1. V2GeC (space group P63/mmc): PET-OMat-S (machine-learned potential) energy of formation -0.53 eV per atom
2. B19 IrW, (100) plane strained biaxially by +1.5%, remaining dimensions unchanged: PET-OMat-S (machine-learned potential) energy relative to the unstrained cell 14.87 meV/atom, mean in-plane stress, positive in tension 10.14 GPa
3. PtAgMg2Sb2 (space group P-4m2): DFT-LDA volume 20.8 Å³ per atom
4. AlSnKF6 (space group P1): DFT (PBEsol) static permittivity 18.8
5. PbPdF6 (space group R-3), under biaxial strain of +1% in the (0001) plane: DFT (PBEsol) (remark: without LO-TO splitting) top optical phonon 543 cm⁻¹
6. V4WMn (space group F-43m): HSE06 hybrid DFT density of states within about 0.2 eV of the Fermi level 0.488 states/eV per atom, spin polarisation near the Fermi level 74.80 %, largest spin moment on one atom 4.081 μB
7. NbZrGe2Sb2 (space group P4mm), (001) plane strained biaxially by -3%, remaining dimensions unchanged: DFT (PBEsol) (remark: without LO-TO splitting) top optical phonon 263 cm⁻¹
8. AlGaIn3N5 (space group R3m): DFT (PBEsol) (remark: without LO-TO splitting) top optical phonon 755 cm⁻¹
9. 1T-PdSe2, +0.75% [0001]/[1-100] shear strain: HISS calculated band gap 0.00 eV [observed: unstrained PdSe2 (Pbca): band gap 0.4 eV (powder, resistivity)]
10. TiCr2 (space group Fd-3m), +1% uniaxial strain along [111]: DFT-LDA (remark: without LO-TO splitting) top optical phonon 440 cm⁻¹
11. TiAuAgCs2S4 (space group C222), pressure: 1 GPa: r2SCAN meta-GGA (remark: without LO-TO splitting) top optical phonon 407 cm⁻¹
12. AlFe2Si (space group P4/mmm), under biaxial strain of -3.6% in the (100) plane: r2SCAN meta-GGA density of states within about 0.2 eV of the Fermi level 0.723 states/eV per atom, mean Fermi velocity 3.087 10⁵ m/s, energy relative to the unstrained cell 38.88 meV/atom, mean in-plane stress, positive in tension -16.88 GPa
13. Li2Ni3Ba (space group P6/mmm), at the lattice parameters of BaNi3Zn2: AM05 density of states within about 0.2 eV of the Fermi level 0.432 states/eV per atom, largest spin moment on one atom 0.000 μB
14. TaWNb2C4 (space group Cm): r2SCAN meta-GGA electron-phonon coupling constant λ 0.673, electrons' mean free path at 300 K 2.263 nm
15. GaAl4N5 (space group Immm): SCAN+rVV10 mean electron mass 0.55 electron masses
16. V2GeSn (space group Pmm2): SOGGA11 volume 20.2 Å³ per atom
17. ScRbTe2 (space group P63/mmc): MACE-MPA-0 (machine-learned potential) energy of formation -1.27 eV per atom
18. KRbO2 (space group C2/c), uniaxial strain ε = +2.25% along [001]: PET-MAD-S 1.6+D3(BJ) (machine-learned potential) (remark: without LO-TO splitting) top optical phonon 877 cm⁻¹
19. Cu (space group Fm-3m), -2% uniaxial strain along [001]: DFT (PBEsol) resistivity at 300 K 1.6 μΩ cm [observed: unstrained Cu (Fm-3m): resistivity 1.673 μΩ cm (bulk)]
20. BiCdEuK2Sb (space group I212121): r2SCAN meta-GGA energy of formation -0.73 eV per atom
21. Zn2PdBa (space group R-3m), (0001) plane strained biaxially by +3.6%, remaining dimensions unchanged: r2SCAN+SOC density of states within about 0.2 eV of the Fermi level 0.530 states/eV per atom, mean Fermi velocity 5.460 10⁵ m/s, energy relative to the unstrained cell 28.90 meV/atom, mean in-plane stress, positive in tension 4.955 GPa
22. Zn2SiO4 (space group Cmmm): SevenNet-0 (machine-learned potential) energy of formation -1.83 eV per atom [observed: Zn2SiO4 (R-3): formation enthalpy -1636.7 kJ/mol (298 K)]
23. CdK2Rb2P2 (space group R-3m): PET-OMat-S (machine-learned potential) volume 39.2 Å³ per atom
24. Zr3Hf3As3PN2 (space group Cm): PET-OMAD-S (machine-learned potential) energy of formation -1.36 eV per atom
25. C2GeSi7 (space group R3m): DFT (PBEsol) lowest optical phonon at the zone centre (negative if imaginary) 72.87 cm⁻¹
26. CB4Cl6O (space group R3m): HSE06+D3(BJ) lowest optical phonon at the zone centre (negative if imaginary) 30.93 cm⁻¹
27. SnPbMg2S4 (space group P2/m): WC (remark: doubtful) mean electron mass 0.30 electron masses
28. ZrSe2 (space group R-3m), on the lattice of ZrS2: HSE06+D3(BJ) calculated band gap 0.00 eV [observed: unstrained ZrSe2 (P-3m1): band gap 1.18 eV]
29. Al2PSb (space group Pmc21), under biaxial strain of +1% in the (001) plane: PBE0 calculated band gap 2.09 eV
30. CuAu-ordered AlCuSe2: DFT (PBEsol) energy of formation -0.59 eV per atom
31. InSc3N4 (space group I4/mmm), uniaxial strain ε = +2% along [001]: vdW-DF-C09 calculated band gap 0.59 eV
32. Rb2CaThO4 (space group P2/m): r2SCAN meta-GGA (remark: without LO-TO splitting) top optical phonon 527 cm⁻¹